According to LAK, GeZnO2 (P4mm) has an average DOS within approximately ±0.4 eV of the Fermi level of 0.143 states/eV per atom.

At the PBEsol+SOC level, NdSb2O4Cl (P4/mmm) shows an average DOS within approximately ±0.2 eV of the Fermi level of 0.688 states/eV per atom, a maximum atom-resolved spin moment of 2.745 Bohr magnetons and a largest magnitude of the atomic orbital moment μ_L of 1.861 Bohr magnetons.

According to HISS, Nb2MnFeIr2Al2 (P-4m2) ((001) in-plane biaxial strain of +0.75%) (remark: doubtful: the cells may be in different spin or electronic states, so their differences needn't come from the stated change) has a calculated bandgap of 0.00 eV.

At the PBEsol level, Zr3Ta4C7 (R3m) ((0001) in-plane biaxial strain of -4.5%) shows an average DOS within approximately ±0.4 eV of the Fermi level of 0.264 states/eV per atom, a ΔE vs. the undeformed cell of 95.67 meV/atom and an average in-plane stress (tensile positive) of -30.83 GPa.

According to optB88-vdW+SOC, NiPd2Fe (P4/mmm) (-1% biaxial strain in the (001) plane) has a total magnetic moment per atom of 1.11 μB/atom.

According to MACE-MPA-0 (machine-learned potential), Eu3SnSeTe3 (R3m) has a mean atomic volume of 33.4 A^3/atom.

According to LDA, TaRu2In (Fm-3m) (+6.75% shear, axes [110] and [001]) has a ΔE vs. the undeformed cell of 27.84 meV/atom and a shear stress component of 8.743 GPa.

According to PET-MAD-S 1.6 (machine-learned potential), andalusite (Al2SiO5) has a mean atomic volume of 10.7 A^3/atom. When Al2SiO5 (Pnnm) is measured, the volume is 10.69 Å³/atom (diffraction).

According to HSE06, AgLi2AsTe4 (I-42m) (constrained to the AgCu2AsTe4 lattice) has a calculated bandgap of 0.91 eV.

According to HISS, Mn3FePt4 (P4/mmm) (remark: not the ground state) has a mean atomic volume of 15.1 A^3/atom.

According to rMS-RPBEl, HfVSe2Te2 (P-3m1) (remark: doubtful) has an average DOS within approximately ±0.2 eV of the Fermi level of 0.568 states/eV per atom.

According to AM05, MgSc2ZrO6 (R3) has a mean atomic volume of 11.6 A^3/atom.

According to HSE06, Ba2Bi2Se7 (Imma) has a calculated bandgap of 0.00 eV.

According to HISS, C38-type MnAlGe has a calculated bandgap of 0.00 eV. When MnAlGe (P4/nmm) is measured, the band gap is 0 eV (metallic, no gap).

At the TASK level, SnSeO (P3_1) shows an electron band mass of 0.38 m_0.

At the PBEsol level, Nb4Ag3 (P6/mmm) shows a B_0 of 173 GPa.

According to r2SCAN, Fe6In2SnPb3 (Imm2) (at 6 gigapascals) (remark: not the ground state) has a mean atomic volume of 18.2 A^3/atom.

According to HSE06, AgGaClBr3 (P1) has a calculated direct band gap of 4.237 eV.

According to PBEsol, Ba2SrIrSe6 (Fm-3m) has a ΔH_f of -1.00 eV/atom.

At the r²SCAN+D3(BJ) level, TiZrPtS6 (P3m1) (at 3 gigapascals) shows a mean atomic volume of 18.9 A^3/atom.

According to SevenNet-0 (machine-learned potential), Ga3Al3N5As (Pmm2) (remark: doubtful: it relaxed to a cell whose proportions differ from the given one's by over 8%) has a mean atomic volume of 12.9 A^3/atom.

According to HSE12, Bi7SbSe12 (Pm) (constrained to the Bi7SbS12 lattice) has a calculated direct band gap of 1.469 eV.

At the rev-vdW-DF2 level, SnAs4Se7 (P-3m1) (+1.2% uniaxial strain along [11-20]) (remark: doubtful: the gap is so narrow that the bands may be crossed or inverted) shows a calculated direct band gap of 0.077 eV.

According to OFR2, NbZr3Se6Te2 (P3m1) (remark: doubtful: it includes the strain energy of another functional's geometry) has a ΔH_f of -1.08 eV/atom.

At the PBEsol level, MnFePt2Ni4 (Pmm2) ((001) in-plane biaxial strain of +1.6%) shows a mean atomic volume of 12.2 A^3/atom.

At the PET-OMat-S (machine-learned potential) level, Au2InSb (P-1) shows a polycrystalline transverse sound velocity of 1.184 km s⁻¹ and a Debye characteristic temperature from elastic data of 140.3 K.

According to r²SCAN+SOC, Cu5Au2Al (I4/mmm) has an average DOS within approximately ±0.2 eV of the Fermi level of 0.281 states/eV per atom.

According to HSE06, Ba4N4ClF (C2) (remark: doubtful: it includes the strain energy of another functional's geometry) has a ΔH_f of -1.39 eV/atom.

At the r²SCAN+D3(BJ) level, W2MoS4Te2 (Cm) (+2% uniaxial strain along [010]) shows a lattice parameter along the a axis of 16.93 Å, a b lattice parameter of 3.354 Å, a c of 6.797 Å, a density ρ of 7.582 g cm⁻³, a mean NN distance of 2.469 Å and a d_min(Te–first shell) of 2.693 Å.

According to TASK, ZrIrNiSn (R3m) has an average DOS within approximately ±0.2 eV of the Fermi level of 0.685 states/eV per atom and a ⟨v_F⟩ of 3.473 10⁵ m/s.

At the HSE06 level, GdScCu4 (P21/m) (remark: doubtful: it includes the strain energy of another functional's geometry) shows an energy difference ΔE with respect to the Pmna ordered configuration of -0.731 meV/atom.

At the rev-vdW-DF2 level, Hf4ZrSe8Te2 (P3m1) (at 8 GPa) shows a mean atomic volume of 22.2 A^3/atom.